Calculated properties

| Formula | Symmetry | System | Functional | Remark | Maximum zone-center phonon frequency (no LO-TO splitting) [cm^-1] | measured |
|---|---|---|---|---|---|---|
| RbFeSe2 | #119 | - | SevenNet-0 (machine-learned potential) | not the ground state; without LO-TO splitting | 203 | - |
| CrB4 | #71 | (001) in-plane biaxial strain of +1.6% | PBEsol | without LO-TO splitting | 950 | - |
| MoFe3 | #139 | - | PBEsol | doubtful; without LO-TO splitting | 251 | - |
| K2NaLiS2 | #115 | - | PBEsol | without LO-TO splitting | 315 | - |
| N2Te3O | #9 | - | rVV10 | without LO-TO splitting | 687 | - |
| CdInAlSe3Te | #1 | - | PET-OMat-S (machine-learned potential) | without LO-TO splitting | 341 | - |
| GaSb | - | (001) in-plane biaxial strain of -2% | PBEsol | without LO-TO splitting | 226 | unstrained GaSb (zinc blende, F-43m): highest zone-centre phonon = 225.6 cm⁻¹ (Raman scattering) |
| Zn2Sn2As3Sb | #5 | - | PBEsol | without LO-TO splitting | 235 | - |
| C2INO | #2 | at a pressure of 8 GPa | HSE06+D3 | without LO-TO splitting | 2375 | - |
| zinc blende CoN | - | uniaxial strain ∥ [110]: -4.5%, transverse dimensions constant | PET-OMAD-S (machine-learned potential) | without LO-TO splitting | 680 | - |
| HfZr2S2Se4 | #156 | - | MACE-MPA-0+D3(BJ) (machine-learned potential) | without LO-TO splitting | 308 | - |
| HfW | Fd-3m | - | PET-OMAD-S (machine-learned potential) | without LO-TO splitting | 172 | - |